Computed values

PBE+D3(BJ) run on MoSSe [P-6m2], +2% biaxial strain in the (0001) plane (remark: doubtful) finished: static dielectric constant = 14.4
LDA run on r-BN [R3m] finished: volume = 8.6 Å³ per atom [lab value: BN (F-43m): volume 5.91 Å³/atom (diffraction)]
HSE03 run on zirconium titanium oxide (ZrTiO4) [P21212], -1.5% isotropic strain within the (010) plane finished: computed band gap = 3.96 eV [lab value: unstrained ZrTiO4 (alloy, Pbcn): band gap 3.65 eV (diffuse reflectance at room temperature)]
PBE run on Al3N2Sb [P3m1] finished: volume = 15.7 Å³ per atom
r2SCAN run on Mo3Al8 intermetallic [C2/m], uniaxial [010] strain of -3%, laterally clamped finished: density of states within about 0.4 eV of the Fermi level = 0.176 states/eV per atom, energy relative to the unstrained cell = 12.20 meV/atom, uniaxial stress, positive in tension = -8.870 GPa
PET-OMat-S (machine-learned potential) run on Al3As2Ga3Sb4 [Cm], -1.6% isotropic strain within the (100) plane finished: volume = 27.2 Å³ per atom
LDA run on rutile NbO2 [P42/mnm] finished: density = 6.043 g/cm³, mean distance to the nearest neighbour = 1.999 Å, lattice constant a = 4.891 Å, lattice constant c = 2.870 Å, mean distance from the Nb site to its 6 nearest neighbours = 2.031 Å [lab value: density 5.9 g/cm³ (rutile type), a = 4.84, c = 2.99 Å (rutile type, powder)]
PBEsol run on chalcopyrite As2SiZn, -1% isotropic strain within the (100) plane finished: lattice constant c = 10.81 Å, density = 4.787 g/cm³, mean distance to the nearest neighbour = 2.377 Å, shortest distance from Si to its first shell of neighbours = 2.359 Å, longest distance from Si to its first shell of neighbours = 2.362 Å [lab value: unstrained As2SiZn (I-42d): a = 5.61, c = 10.88 Å; unstrained As2SiZn (chalcopyrite, I-42d): density 4.69 g/cm³ (pycnometric)]
PBEsol run on TiCoAgAl intermetallic [P4mm], -2.4% isotropic strain within the (001) plane (remark: doubtful) finished: mean Fermi velocity = 2.505 10⁵ m/s
GFN1-xTB (tight binding) run on tin silicide (Sn3Si7) [R3m] finished: volume = 25.0 Å³ per atom
PET-OMat-S+D3(BJ) (machine-learned potential) run on magnesium zinc telluride (Mg3ZnTe4) [P-43m], +1% isotropic strain within the (111) plane finished: volume = 32.2 Å³ per atom
r2SCAN run on Ga2AlPAs2 [I-4m2], +1% biaxial strain in the (001) plane finished: computed smallest direct gap = 1.658 eV